Simulation summary

orthorhombic Nb$_{5}$P$_{6}$Ta (space group Imm2) | GGA-PBE | lattice parameter a 3.341 Å | unit-cell parameter b 10.04 Å | c 11.42 Å | D$_{calc}$ 7.209 g cm⁻³ | average nearest-neighbor distance 2.539 Å | minimum first-shell distance around Ta 2.539 Å
orthorhombic AgBiIn (space group Imm2), +2% uniaxial strain along [010] | r²SCAN | lattice parameter a 3.185 Å | unit-cell parameter b 4.453 Å | c 10.67 Å | D$_{calc}$ 9.471 g cm⁻³ | average nearest-neighbor distance 3.127 Å | minimum first-shell distance around Bi 3.185 Å
2H-CSi (space group P6$_{3}$mc) | GGA-PBE | lattice parameter a 3.090 Å | c 5.071 Å | D$_{calc}$ 3.176 g cm⁻³ | average nearest-neighbor distance 1.892 Å | minimum first-shell distance around C 1.892 Å | longest C–X distance (X = first-shell neighbor) 1.906 Å [experiment: a = 3.081, c = 5.039 Å (α, wurtzite), density 3.2 g/cm³ (2H wurtzite, single crystal, X-ray density, X-ray diffraction)]
SrAl2ZrO6 (space group P4/mmm), at 2 GPa | r²SCAN | lattice parameter a 3.672 Å | c 7.352 Å | D$_{calc}$ 5.506 g cm⁻³ | average nearest-neighbor distance 1.974 Å | minimum first-shell distance around Al 1.815 Å | longest Al–X distance (X = first-shell neighbor) 1.861 Å
tetragonal Fe$_{2}$LiNaP$_{2}$ (space group P4mm), -0.5% biaxial strain in the (001) plane | GGA-PBEsol | lattice parameter a 3.683 Å | c 6.484 Å | D$_{calc}$ 3.843 g cm⁻³ | average nearest-neighbor distance 2.387 Å | minimum first-shell distance around Na 2.880 Å | longest Na–X distance (X = first-shell neighbor) 3.683 Å
hexagonal BLaPt$_{2}$ (space group P6$_{2}$22), +4.5% biaxial strain in the (0001) plane | GGA-PBE | lattice parameter a 5.814 Å | c 7.514 Å | D$_{calc}$ 12.23 g cm⁻³ | average nearest-neighbor distance 2.387 Å | minimum first-shell distance around La 3.063 Å | longest La–X distance (X = first-shell neighbor) 3.514 Å [experiment: unstrained BLaPt2 (P6222): a = 5.522, c = 7.898 Å (diffraction)]
orthorhombic Fe$_{2}$La$_{2}$SnZn$_{3}$ (space group Cmcm) | GGA-PBE | lattice parameter a 4.532 Å | unit-cell parameter b 16.50 Å | c 9.053 Å
Ga8Se7S (space group P3m1) | PBE+D3(BJ) | lattice parameter a 3.752 Å | c 31.56 Å | D$_{calc}$ 4.932 g cm⁻³ | average nearest-neighbor distance 2.448 Å | minimum first-shell distance around Ga 2.391 Å | longest Ga–X distance (X = first-shell neighbor) 2.471 Å
rhombohedral ordered In$_{0.5}$Ga$_{0.5}$N (space group R3m) | r²SCAN | lattice parameter a 3.360 Å | c 16.59 Å | D$_{calc}$ 6.531 g cm⁻³ | average nearest-neighbor distance 1.997 Å
monoclinic ordered Hf$_{0.25}$Ti$_{0.75}$O$_{2}$ (space group C2/m), +2.4% biaxial strain in the (001) plane | GGA-PBE | lattice parameter a 9.612 Å | unit-cell parameter b 6.238 Å | c 4.578 Å | D$_{calc}$ 5.446 g cm⁻³ | average nearest-neighbor distance 2.000 Å | minimum first-shell distance around Ti 1.977 Å
tetragonal ordered Hf$_{0.5}$Ti$_{0.5}$O$_{2}$ (space group I$\bar{4}$m2), +1% biaxial strain in the (001) plane | GGA-PBEsol | lattice parameter a 3.917 Å | c 9.894 Å | D$_{calc}$ 6.353 g cm⁻³ | average nearest-neighbor distance 1.981 Å | minimum first-shell distance around O 1.961 Å | longest O–X distance (X = first-shell neighbor) 2.121 Å [experiment: unstrained Hf0.5Ti0.5O2 (Pbcn): density 7.21 g/cm³]
rhombohedral Al1 Ga1 In2 O6 (space group R3, rhombohedral), +1.6% biaxial strain in the (0001) plane | GGA-PBEsol | lattice parameter a 5.316 Å | c 13.56 Å | D$_{calc}$ 6.339 g cm⁻³ | average nearest-neighbor distance 1.991 Å | minimum first-shell distance around Ga 1.990 Å | longest Ga–X distance (X = first-shell neighbor) 2.100 Å
orthorhombic CdF$_{3}$H$_{3}$Ti (space group Pmmm), -1.2% uniaxial strain along [010] | GGA-PBEsol | lattice parameter a 3.644 Å | unit-cell parameter b 3.774 Å | c 8.634 Å | D$_{calc}$ 3.081 g cm⁻³ | average nearest-neighbor distance 1.840 Å | minimum first-shell distance around Cd 1.822 Å
tetragonal HfO$_{8}$TiZr$_{2}$ (space group I$\bar{4}$2m), +1.5% uniaxial strain along [110] | r²SCAN | lattice parameter a 5.031 Å | c 10.40 Å | D$_{calc}$ 6.772 g cm⁻³ | average nearest-neighbor distance 1.980 Å | minimum first-shell distance around Ti 1.844 Å | longest Ti–X distance (X = first-shell neighbor) 1.877 Å
orthorhombic O$_{2}$SnZn (space group Pmma) | rev-vdW-DF2 | lattice parameter a 5.526 Å | unit-cell parameter b 5.541 Å | c 4.736 Å | D$_{calc}$ 4.949 g cm⁻³ | average nearest-neighbor distance 2.072 Å
orthorhombic O$_{4}$TaTi (space group Pmn2$_{1}$), -2% biaxial strain in the (100) plane | GGA-PBE | lattice parameter a 3.067 Å | unit-cell parameter b 9.386 Å | c 4.675 Å | D$_{calc}$ 7.225 g cm⁻³ | average nearest-neighbor distance 1.967 Å | minimum first-shell distance around O 1.918 Å
orthorhombic ordered Hf$_{0.5}$Ti$_{0.5}$Si$_{2}$ (space group Amm2) | GGA-PBEsol | lattice parameter a 3.597 Å | unit-cell parameter b 3.583 Å | c 13.90 Å | D$_{calc}$ 6.281 g cm⁻³ | average nearest-neighbor distance 2.520 Å | minimum first-shell distance around Hf 2.653 Å
tetragonal CoNi$_{2}$Si$_{6}$ (space group I4/mmm) | GGA-PBE | lattice parameter a 3.819 Å | c 16.19 Å | D$_{calc}$ 4.848 g cm⁻³ | average nearest-neighbor distance 2.325 Å | minimum first-shell distance around Si 2.321 Å | longest Si–X distance (X = first-shell neighbor) 2.730 Å
LiHoMn2F8 (space group I422) | PBE+U | lattice parameter a 5.273 Å | c 10.56 Å
Ba2Eu3Ge7 (space group P-62m) | PBE+U | lattice parameter a 9.549 Å | c 4.327 Å
trigonal ordered Sn$_{0.25}$Si$_{0.25}$Ge$_{0.5}$ (space group P3m1) | GGA-PBE | lattice parameter a 4.172 Å | c 13.72 Å | D$_{calc}$ 4.690 g cm⁻³ | average nearest-neighbor distance 2.503 Å | minimum first-shell distance around Ge 2.437 Å | longest Ge–X distance (X = first-shell neighbor) 2.683 Å
TiVWGe6 (space group P2), +2.4% uniaxial strain along [010] | GGA-PBE | lattice parameter a 4.861 Å | unit-cell parameter b 6.861 Å | c 4.871 Å | D$_{calc}$ 8.468 g cm⁻³ | average nearest-neighbor distance 2.672 Å | minimum first-shell distance around Ti 2.698 Å
trigonal Cu$_{2}$GaInO$_{4}$ (space group P$\bar{3}$m1), +0.5% uniaxial strain along [0001] | GGA-PBEsol | lattice parameter a 3.131 Å | c 11.60 Å | D$_{calc}$ 6.332 g cm⁻³ | average nearest-neighbor distance 1.904 Å | minimum first-shell distance around O 1.838 Å | longest O–X distance (X = first-shell neighbor) 2.047 Å
fluorite-type Al$_{2}$Cu (space group Fm$\bar{3}$m) | GGA-PBEsol | lattice parameter a 5.729 Å | D$_{calc}$ 4.150 g cm⁻³ | average nearest-neighbor distance 2.481 Å | minimum first-shell distance around Al 2.481 Å | longest Al–X distance (X = first-shell neighbor) 2.481 Å [experiment: Al2Cu (θ, I4/mcm): density 4.36 g/cm³]
monoclinic NiSi$_{4}$Ti$_{3}$ (space group Pm) | GGA-PBEsol | lattice parameter a 4.940 Å | unit-cell parameter b 3.869 Å | c 5.905 Å | D$_{calc}$ 4.751 g cm⁻³ | average nearest-neighbor distance 2.427 Å | conventional unit cell angle β 103.1 °
BaSrTi2O6 (space group Imm2), +2.4% uniaxial strain along [100] | GGA-PBEsol | lattice parameter a 5.723 Å | unit-cell parameter b 7.789 Å | c 5.611 Å | D$_{calc}$ 5.532 g cm⁻³ | average nearest-neighbor distance 2.047 Å | minimum first-shell distance around Ti 1.870 Å
triclinic GeN$_{4}$OSeSi$_{3}$ (space group P1), +0.75% biaxial strain in the (100) plane | r²SCAN | lattice parameter a 4.875 Å | unit-cell parameter b 5.571 Å | c 5.595 Å | D$_{calc}$ 3.875 g cm⁻³ | average nearest-neighbor distance 1.770 Å | minimum first-shell distance around Se 2.241 Å
orthorhombic CNNb$_{2}$ (space group Pmm2), -2% biaxial strain in the (100) plane | GGA-PBE | lattice parameter a 2.887 Å | unit-cell parameter b 2.954 Å | c 5.099 Å | D$_{calc}$ 8.087 g cm⁻³ | average nearest-neighbor distance 2.225 Å | minimum first-shell distance around N 2.231 Å
orthorhombic BaFe$_{4}$Se$_{6}$Sr (space group Amm2), no spin | GGA-PBE | lattice parameter a 5.340 Å | unit-cell parameter b 8.989 Å | c 11.14 Å | D$_{calc}$ 5.724 g cm⁻³ | average nearest-neighbor distance 2.464 Å
tetragonal Hf$_{2}$N$_{5}$Ti$_{2}$V (space group I4/mmm) | GGA-PBEsol | lattice parameter a 3.062 Å | c 21.54 Å | D$_{calc}$ 9.435 g cm⁻³ | average nearest-neighbor distance 2.074 Å | minimum first-shell distance around Hf 2.152 Å | longest Hf–X distance (X = first-shell neighbor) 2.317 Å
MnCoAl12 (space group Amm2) | GGA-PBE | lattice parameter a 8.788 Å | unit-cell parameter b 7.437 Å | c 6.501 Å
α-Ti, +1.5% biaxial strain in the (0001) plane | GGA-PBE | lattice parameter a 2.983 Å | c 4.591 Å | D$_{calc}$ 4.492 g cm⁻³ | average nearest-neighbor distance 2.870 Å | minimum first-shell distance around Ti 2.870 Å | longest Ti–X distance (X = first-shell neighbor) 2.983 Å [experiment: unstrained Ti (P63/mmc): density 4.5 g/cm³ (wire); unstrained Ti (hcp, P63/mmc): a = 2.95, c = 4.684 Å (298 K, average of several determinations)]